First-principles data

Ni3Au3Sn2 (space group Amm2)
functional: vdW-DF-cx
V/N: 15.8 Å³ per atom

TaNbP2 (space group Pc), -2% equibiaxial strain in (001)
functional: DFT (PBEsol)
V/N: 15.2 Å³ per atom

SnGeSi4O12 (space group C2), +2% biaxial strain in the (001) plane
functional: PET-OMat-S (machine-learned potential)
V/N: 14.8 Å³ per atom

lead zirconate titanate 50/50 (space group I4mm), +0.75% equibiaxial strain in (001)
functional: PET-OMat-S (machine-learned potential)
V/N: 14.1 Å³ per atom

Ag4PdCuSn2 (space group Pm), +0.75% equibiaxial strain in (001)
functional: PET-OMat-S (machine-learned potential)
V/N: 18.1 Å³ per atom

Y2MnSe4 (space group P3m1), at p = 1.5 GPa
functional: MACE-MPA-0 (machine-learned potential)
V/N: 31.7 Å³ per atom

SnGeSe2 (space group R-3m), +1% biaxial strain in the (0001) plane
functional: DFT (PBEsol)
V/N: 24.0 Å³ per atom

Sc2GaN3 (space group Immm), at p = 20 GPa
functional: DFT (PBE)
V/N: 10.1 Å³ per atom

HfVO4 (space group Cmmm), +3% biaxial strain in the (001) plane
functional: CHGNet 0.3.0 (machine-learned potential)
V/N: 11.9 Å³ per atom

wurtzite aluminium antimonide
functional: SCAN
V/N: 29.4 Å³ per atom
experimental value: AlSb (F-43m): volume = 28.86 Å³/atom (diffraction)

Mg2PtPb (space group P63/mmc), at p = 1 GPa
functional: PET-OMat-S (machine-learned potential)
V/N: 20.7 Å³ per atom

SrLuAl4Ge4 (space group P2/m)
functional: DFT (PBE)
V/N: 22.0 Å³ per atom

BaRu2P2 (space group I4/mmm)
functional: DFT (PBE)
V/N: 20.1 Å³ per atom

Li2Co3BiO8 (space group R-3m)
functional: DFT (PBEsol)
V/N: 10.4 Å³ per atom

Sr2HfTiO6 (space group P4/mmm), ε_[100] = -2%, uniaxial
functional: SevenNet-0 (machine-learned potential)
V/N: 13.1 Å³ per atom

dicesium sodium yttrium hexachloride (space group P4/mmm), ordering with P4/mmm symmetry, 33% of pairs unlike
functional: PET-OMat-S (machine-learned potential)
V/N: 33.5 Å³ per atom
experimental value: Cs2NaYCl6 (Fm-3m): volume = 30.97 Å³/atom (diffraction)

Li6Sn5Al (space group P3m1)
functional: DFT (PBE)
V/N: 20.5 Å³ per atom

Al3P2As (space group P3m1), ε_[0001] = -0.5%, uniaxial
functional: PBE+D3(BJ)
V/N: 21.0 Å³ per atom

Al2AsSb (space group P3m1), ε_[1-100] = +4.5%, uniaxial
functional: PET-OMat-S (machine-learned potential)
V/N: 27.4 Å³ per atom

zinc telluride (space group P3m1)
functional: SevenNet-l3i5 (machine-learned potential)
V/N: 29.6 Å³ per atom
experimental value: ZnTe (F-43m): volume = 28.22 Å³/atom (diffraction)

GaAl2PAs2 (space group P3m1)
functional: GFN1-xTB (tight binding)
V/N: 22.2 Å³ per atom

rutile titania, ε_[001] = -0.75%, uniaxial
functional: Buckingham (force field)
V/N: 10.1 Å³ per atom
experimental value: unstrained TiO2 (P42/mnm): volume = 10.41 Å³/atom (diffraction)

Cd5S2SeTe2 (space group I-4m2), +2.4% uniaxial strain along [001]
functional: AM05
V/N: 29.6 Å³ per atom

Sr2MnS4 (space group I4/mmm), +3.6% equibiaxial strain in (001)
functional: DFT (PBEsol)
V/N: 22.7 Å³ per atom

matlockite-type BaFCl, at p = 4.5 GPa
functional: r2SCAN+D4
V/N: 21.4 Å³ per atom
experimental value: BaFCl (P4/nmm) at ambient pressure: volume = 23.56 Å³/atom (diffraction)

MgGe2PbO5 (space group P3m1)
functional: rVV10
V/N: 15.1 Å³ per atom

copper(I) gallium oxide (space group R3m), at p = 3 GPa
functional: WC
V/N: 11.7 Å³ per atom
experimental value: CuGaO2 (R-3m) at ambient pressure: volume = 11.32 Å³/atom (diffraction)

InGaO3 II
functional: DFT (PBEsol)
V/N: 11.6 Å³ per atom
experimental value: volume = 11.42 Å³/atom (diffraction)

Zn5SSe2Te2 (space group Imm2), ε_[100] = -2.4%, uniaxial
functional: DFT (PBEsol)
V/N: 23.6 Å³ per atom

Co2PdSi6 (space group P-3m1)
functional: DFT (PBE)
V/N: 13.9 Å³ per atom

nickel (space group Im-3m), at p = 10 GPa
functional: DFT (LDA)
V/N: 9.7 Å³ per atom
experimental value: Ni (Fm-3m) at ambient pressure: volume = 10.94 Å³/atom (293 K, diffraction)

Ti2Sn3S10 (space group C2/m), ε_[010] = +2.25%, uniaxial
functional: PBE+D3(BJ)
V/N: 21.2 Å³ per atom